Computed values

Within rev-vdW-DF2, CdI2-type nickel dioxide (started as C2/m) is found to have a volume of 10 Å³/atom.
Within MGGAC, Cd2Al2Se3Te2 (P-3m1) is found to have a hole mass (harmonic mean over directions) of 0.773 m_e.
Ge1 S1 Se5 Sn2 (P3m1) was studied in revTPSS (remark: doubtful: it includes the strain energy of another functional's geometry), where its energy of formation equals -0.3 eV/atom.
Au1 Cs2 H5 (I4mm) (-3% biaxial strain in the (001) plane) was studied in HSE03, where its mean electron mass equals 0.70 m_e.
Al1 Ca1 Ir1 Zr1 (F-43m) was studied in MACE-MPA-0 (machine-learned potential), where its volume equals 18 Å³/atom.
Within vdW-DF-cx, Pt2 S2 Se4 Ti1 (P-3m1) (+1% biaxial strain in the (0001) plane) is found to have a volume of 21 Å³/atom.
Within HISS, C4 Co1 Mg1 N4 Se4 (I-4) is found to have a mean electron mass of 1.25 m_e.
Na3 Te4 V1 (R3m) was studied in sX-LDA, where its volume equals 29 Å³/atom.
Within PET-OMat-S (machine-learned potential), In1 Mg4 Ni3 (P4/mmm) (remark: without LO-TO splitting) is found to have a top optical phonon of 321 cm-1.
Within PET-OMat-S (machine-learned potential), Ga1 Mn2 Pd8 (C2/m) (remark: not the ground state) is found to have a bulk modulus of 140 GPa.
Na2CdSiSeS3 (Cm) was studied in HSE, where its lattice constant a equals 6.527 Å, its lattice constant b equals 10.31 Å, its lattice constant c equals 6.024 Å, its density equals 3.430 g/cm³ and its mean distance to the nearest neighbour equals 2.411 Å.
Cu1 La1 Pd1 Zn1 (R3m) (-1% biaxial strain in the (0001) plane) was studied in GGA-PBEsol, where its density of states within about 0.2 eV of the Fermi level equals 0.606 states/eV per atom, its mean Fermi velocity equals 4.888 10⁵ m/s, its energy relative to the unstrained cell equals 1.882 meV/atom and its mean in-plane stress, positive in tension equals -1.478 GPa.
Cu2TiSe2Te (Imm2) was studied in LDA (remark: doubtful: it includes the strain energy of another functional's geometry), where its energy of formation equals -0.4 eV/atom.
Within HSE06+D3, C6H17AsN2O5 (P-1) is found to have a lattice constant a of 6.855 Å, a lattice constant b of 8.970 Å, a lattice constant c of 9.136 Å, a density of 1.784 g/cm³ and a mean distance to the nearest neighbour of 1.128 Å.
As1 Li1 Rb5 Sb1 (R3m) was studied in r²SCAN, where its energy of formation equals -0.5 eV/atom.
Within MACE-MPA-0 (machine-learned potential), ordered Cd0.5Hg0.5S (Pmc2_1) is found to have a volume of 27 Å³/atom.
Ag1 Al4 Ni3 (P4/mmm) was studied in SevenNet-0 (machine-learned potential), where its energy of formation equals -0.5 eV/atom.
Mn1 Nb4 (I4/m) was studied in BEEF-vdW, where its density of states within about 0.2 eV of the Fermi level equals 0.918 states/eV per atom.
Within PBEsol+DMFT, Hf1 Mo6 P4 (P-6m2) is found to have a largest lasting moment of a d shell in the paramagnet of 0.143 μB, a largest instantaneous moment of a d shell of 1.762 μB and a mass enhancement of the quasiparticles of 1.112.
C12H12S4 (P2_1/c) was studied in rVV10 (remark: doubtful: two programs disagree under rVV10), where its mean electron mass equals 3.49 m_e.
Within MACE-MPA-0 (machine-learned potential), Ag2 Hf1 O4 Rb2 (C222) is found to have an energy of formation of -1.6 eV/atom.
γ-magnesium hydride (+0.8% uniaxial strain along [010]) was studied in r²SCAN, where its mean electron mass equals 0.53 m_e.
Ag2 Cu5 (I4/mmm) (started as I4/mmm) was studied in r²SCAN, where its density of states within about 0.2 eV of the Fermi level equals 0.283 states/eV per atom.
Within r²SCAN, Bi2 In6 P1 Sb3 (Cm) (+2% uniaxial strain along [001]) is found to have a density of states within about 0.4 eV of the Fermi level of 0.074 states/eV per atom, an energy relative to the unstrained cell of 2.216 meV/atom and a uniaxial stress, positive in tension of 1.057 GPa.
Within PET-OMAD-S (machine-learned potential), Mo1 Rh8 (I4/mmm) (-2% biaxial strain in the (001) plane) is found to have a volume of 13 Å³/atom.
Within MS1, C1 Ga1 W2 (P6_3/mmc) (on the lattice of Cr2GaC) is found to have a density of states within about 0.2 eV of the Fermi level of 0.444 states/eV per atom.
Within rVV10, C2H5N3S3 (Cc) is found to have a bulk modulus of 17 GPa.
Within optB86b-vdW, C14H4S12 (P-1) is found to have a theoretical smallest direct gap of 1.199 eV.
Within LDA, CsYMnCl6 (P-31m) is found to have a net moment of 0.6 μB/atom.
Within r²SCAN, C1 Hf5 N4 (R-3m) is found to have a density of 13.65 g/cm³, a mean distance to the nearest neighbour of 2.256 Å, a lattice constant a of 3.212 Å, a lattice constant c of 39.23 Å and a mean distance from the Hf site to its 6 nearest neighbours of 2.269 Å.
wurtzite MgS (P63mc) was studied in MS1, where its volume equals 23 Å³/atom. In experiments on MgS (Fm-3m), the volume is 17.61 Å³/atom (diffraction).
Nb2 O7 Sn2 (C2/m) was studied in LDA, where its hole mass (harmonic mean over directions) equals 0.617 m_e.